* wolframite-type MgWO4 (space group P2/c), (010) surface plane, film 5.8 angstroms in thickness: DFT (PBE) surface energy 0.43 J/m2
* CuCo4AlSe8 (space group F-43m): DFT (LDA) (remark: doubtful: it includes the strain energy of another functional's geometry) energy of formation -0.39 eV/atom
* ordered Mg0.5Zn0.5O (space group P4/mmm): DFT (r2SCAN) calculated widest gap near the Fermi level 2.301 eV, calculated gap between filled and empty levels 2.301 eV; vs lab value: Mg0.5Zn0.5O (alloy, P63mc): band gap 4.5 eV (film)
* KInS2 (space group R-3m), neutral fluorine at an interstitial site (F(i)), simulation box of 28 atoms: PBE+D3 net spin moment of the cell 1 μB, largest spin moment on one atom 0.075 μB
* ordered Mg0.5Cd0.5Te (space group R3m), neutral vacant tellurium site (Vac(Te)) (next to 3 Cd and 1 Mg), simulation box of 28 atoms: DFT (LDA) calculated widest gap near the Fermi level 1.317 eV, calculated gap between filled and empty levels 1.317 eV
* MgRuSn4 (space group I4/mcm), iron on the ruthenium site (Fe(Ru)), 1-in-4 replacement: DFT (PBEsol) substitution energy 1.03 eV
* molybdenite (MoS2) (space group P63/mmc), bismuth on the molybdenum site (Bi(Mo)), biaxial ε∥ = +1% on (0001), doping level 1/8: DFT (PBE) largest spin moment on one atom 0.222 μB
* ordered Li2Se0.25S0.75 (space group Pm-3m): PBE+D3(BJ) calculated band gap 4.04 eV
* CsRbMg2Br3I3 (space group P-6m2): BLYP+D3 hole mass (harmonic mean over directions) 1.010 m_e, shear modulus (Hill average) 9.74 GPa, Young's modulus (Hill average) 25.13 GPa, elastic constant C11 35.11 GPa, elastic constant C12 12.67 GPa, elastic constant C13 8.89 GPa
* Ti3CN2 (space group I4/mmm): DFT (PBEsol) volume 9.5 Å³/atom
* MnCoPdNi (space group Pmm2): DFT (PBE) (remark: without LO-TO splitting) top optical phonon 244 cm-1
* WMoS2Se2 (space group P3m1): r²SCAN+rVV10 calculated widest gap near the Fermi level 0.821 eV, calculated gap between filled and empty levels 0.821 eV; vs lab value: WMoS2Se2 (alloy, P63/mmc): optical gap 1.74 eV (nanostructure, UV-Vis absorbance)
* 211 MAX phase V2AlC, (10-10) surface plane, film 10.1 angstroms in thickness: DFT (LDA) work function 4.03 eV
* CdHg2Te3 (space group P3m1), neutral Te vacancy (next to 1 Cd and 3 Hg), 24-atom cell: revPBE calculated widest gap near the Fermi level 0.736 eV, calculated gap between filled and empty levels 0.736 eV
* ordered Ga0.5Al0.5As (space group Pmn21), (100) surface plane, film 10.1 angstroms in thickness: DFT (LDA) electron affinity 4.56 eV
* PdNiGeSi (space group Pmn21), (100) surface, 5.1 Å film: DFT (PBEsol) mean distance to the nearest neighbour 2.306 Å, distance between the film's outermost nuclei 3.465 Å, shortest distance between two atoms 2.244 Å